DFT results

Formula	Symmetry	Case	Functional	Remark	Result	measured
CdMgSSe	Pmm2	-	hybrid DFT (HSE06)	-	calculated lowest direct bandgap 2.506 eV	-
HgB2GeO6	R-3	ε_biax = -2.25% in the (11-20) plane	DFT (PBEsol)	-	calculated lowest direct bandgap 2.339 eV	-
ordered Zn0.5Cd0.5Te	P-4m2	uniaxial strain ε = +3% along [110]	hybrid DFT (HSE06)	-	calculated lowest direct bandgap 1.675 eV	-
CuAgIn2S3Te	Cm	-	hybrid DFT (HSE06)	-	calculated lowest direct bandgap 0.893 eV; directional harmonic mean hole mass ⟨1/mh*⟩⁻¹ 0.338 m0	-
CSe2	P42/mnm	under 1.5 GPa	DFT-LDA	-	calculated lowest direct bandgap 1.716 eV	-
MgInAlSe4	I-4	-	CAM-B3LYP	-	calculated lowest direct bandgap 5.449 eV	-
CaTeF6	Immm	at the lattice parameters of SrTeF6	HSE12	-	calculated lowest direct bandgap 6.055 eV	-
F	C2/m	-	DFT-LDA	-	calculated lowest direct bandgap 2.450 eV	-
RbCoC4O4	I-4	at the lattice parameters of CsCoC4O4	DFT (r2SCAN)	-	calculated lowest direct bandgap 4.257 eV	-
Cd6MgZnS6Se2	Fmm2	+3.6% (010) biaxial strain, out-of-plane dimension fixed	M06-SX	-	calculated lowest direct bandgap 1.874 eV	-
6H-Ba4Ta2O9	P63/m	uniaxial strain ε = -2.4% along [1-100]	DFT (PBEsol)	-	calculated lowest direct bandgap 4.063 eV	-
NaHSe	Cc	-	B3PW91	-	calculated lowest direct bandgap 4.109 eV; optical transition energy (median) 8.330 eV	-
K2Cd2STeSe	Cm	+1.5% biaxial strain in the (001) plane	hybrid DFT (HSE06)	-	calculated lowest direct bandgap 2.194 eV; elastic strain energy 1.123 meV/atom; average in-plane stress (tensile positive) 0.484 GPa	-
C6H18BGaO	P21/c	at 1 GPa	revPBE0	-	calculated lowest direct bandgap 7.936 eV	-
cesium vanadium nitride CsVN2	Fd-3m	uniaxial strain ε = -0.5% along [110]	DFT (r2SCAN)	-	calculated lowest direct bandgap 0.771 eV	-
yttrium sodium tin sulfide YNaSn2S4	P2/m	-	hybrid DFT (HSE06)	-	calculated lowest direct bandgap 1.339 eV	-
InGa6P4Sb3	Cm	+1.5% uniaxial strain along [010]	r²SCANh	-	calculated lowest direct bandgap 0.878 eV; optical transition energy (median) 4.326 eV	-
BiAs3Se6	P21/m	ε_biax = -1.5% in the (001) plane	DFT (PBEsol)	doubtful: it relaxed to a cell whose proportions differ from the given one's by over 8%	calculated lowest direct bandgap 0.756 eV	-
ruthenium germanide Ru3Ge	Fm-3m	at the lattice parameters of Co3Ge	hybrid DFT (HSE06)	doubtful	calculated lowest direct bandgap 1.049 eV	-
chalcopyrite CdSnAs2	I-42d	ε_biax = -0.75% in the (110) plane	hybrid DFT (HSE06)	-	calculated lowest direct bandgap 0.314 eV	unstrained CdSnAs2 (I-42d): band gap = 0.26 eV
M-Nb2O5	I4/mmm	uniaxial strain ε = +1% along [110]	hybrid DFT (HSE06)	-	calculated lowest direct bandgap 3.519 eV; elastic strain energy 1.166 meV/atom; uniaxial tensile stress (negative in compression) 2.587 GPa	unstrained Nb2O5 (orthorhombic, Pbam): band gap = 3.5 eV
AgZn2GaO4	I-42m	at 8 GPa	hybrid DFT (HSE06)	-	calculated lowest direct bandgap 1.998 eV	-
In3GaBP5	R3m	-	DFT (r2SCAN)	doubtful: the gap is so narrow that the bands may be crossed or inverted	calculated lowest direct bandgap 0.091 eV	-
ordered Cs0.75Na0.25Te	Immm	uniaxial strain ε = -0.8% along [001]	B1WC	-	calculated lowest direct bandgap 1.660 eV	-
potassium sulfide K2S3	Cmc21	uniaxial strain ε = +2.4% along [100]	GW (G₀W₀@r²SCAN)	-	calculated lowest direct bandgap 3.265 eV	-
Rb3ClBr2	P-3m1	-	SCAN+rVV10	-	calculated lowest direct bandgap 4.933 eV	-
C7H3ClN2O2	P-1	at 3 GPa	DD-PBE0	-	calculated lowest direct bandgap 4.715 eV	-
Na4TeO5	I4	-	DSH	-	calculated lowest direct bandgap 6.186 eV	-
C6Cl2N4S2	P21/c	-	HSE06+D3	-	calculated lowest direct bandgap 1.961 eV	-
Rb2SiH6	Fm-3m	ε_biax = -1% in the (111) plane	r²SCAN0	-	calculated lowest direct bandgap 4.614 eV; elastic strain energy 0.457 meV/atom; average in-plane stress (tensile positive) -0.410 GPa	-
α-alane (AlH3)	-	under 20 GPa	GW (G₀W₀@PBEsol)	-	calculated lowest direct bandgap 5.244 eV	AlH3 (R-3c) at ambient pressure: optical gap = 3.72 eV (powder, UV-vis diffuse reflectance absorption edge)
SrGe3Te4	Pm	-	GW (G₀W₀@r²SCAN)	-	calculated lowest direct bandgap 0.919 eV; optical transition energy (median) 2.800 eV	-